Computed values

## K2Ti4O9 (C2/m), -2.4% uniaxial strain along [010]
DFT-PBEsol results
energy relative to the unstrained cell: 4.293 meV/atom
uniaxial stress, positive in tension: -4.306 GPa

## MgCd5Se6 (R3, rhombohedral)
DFT-PBEsol results
calculated band gap: 0.81 eV

## Pb2ZrTiO6 (lead zirconate titanate 50/50) (Pmm2, orthorhombic), under biaxial strain of +1.5% in the (001) plane
DFT-PBEsol results
lowest optical phonon at the zone centre (negative if imaginary): -88.79 cm⁻¹
mean electronic relative permittivity: 6.586
long-wavelength refractive index (mean over directions): 2.566
measured: PbZr0.5Ti0.5O3 (alloy, P4mm): refractive index 2.54 (film, ellipsometry at 633 nm); PbZr0.5Ti0.5O3 (perovskite, P4mm): electronic permittivity 5.64 (film, spectroscopic ellipsometry)

## C18H8N4Se2 (C2/m, monoclinic)
HSE06+D3(BJ) results
density of states within about 0.4 eV of the Fermi level: 0.056 states/eV per atom

## hexagonal gadolinium sesquioxide, under biaxial strain of +0.8% in the (11-20) plane
PET-OMat-S (machine-learned potential) results
volume: 14.6 Å³ per atom
measured: unstrained Gd2O3 (Ia-3): volume 15.70 Å³/atom (diffraction)

## Sb4SSe3Te2 (R3m, rhombohedral)
r²SCAN+D3(BJ) results
mean electron effective mass: 0.16 electron masses

## Ba3In2O6 (I4/mmm, tetragonal), under biaxial strain of -1.6% in the (001) plane
SCAN results
energy relative to the unstrained cell: 7.255 meV/atom
mean in-plane stress, positive in tension: -3.855 GPa

## NbNi3 (P63/mmc, hexagonal)
DFT-r2SCAN results
formation energy: -0.27 eV per atom
measured: NbNi3 (δ): formation enthalpy -0.33 eV/atom

## Cu2MnGeS4 (I-42m, tetragonal), under biaxial strain of -1% in the (001) plane
DFT-PBEsol results
reflectance at 589 nm: 33.67 %
refractive index at 589 nm: 3.386
extinction coefficient at 589 nm: 1.089
refractive index at 193 nm: 1.986
extinction coefficient at 193 nm: 1.641

## hexagonal Al4SiC4
DFT-PBEsol results
mean electron effective mass: 0.32 electron masses

## NpPd2Si2 (I4/mmm, tetragonal), under biaxial strain of +1.2% in the (110) plane
CHGNet 0.3.0 (machine-learned potential) results
remark: not the ground state
volume: 17.1 Å³ per atom

## Ti2CrAg (P4/mmm, tetragonal)
DFT-r2SCAN results
bulk modulus: 136 GPa

## Hf3Ru4Sb (R-3m, rhombohedral)
DFT-r2SCAN results
density: 13.24 g/cm³
mean distance to the nearest neighbour: 2.770 Å
lattice constant a: 4.536 Å
mean distance from the Hf site to its 8 nearest neighbours: 2.782 Å

## hcp Ar (P63/mmc), at 1 GPa
r²SCAN+rVV10 results
mean electron effective mass: 0.51 electron masses
measured: Ar (solid, Fm-3m) at ambient pressure: electron mass 0.45 m_e (from Wannier series of CH3I impurity, impurity exciton spectra)

## Co3AlCu2 (Amm2, orthorhombic)
MACE-MPA-0 (machine-learned potential) results
volume: 11.6 Å³ per atom

## Mg2FeIr4Ge3 (P-4m2, tetragonal)
PET-OMat-S (machine-learned potential) results
elastic constant C44: 24.23 GPa
Poisson's ratio (Hill average): 0.424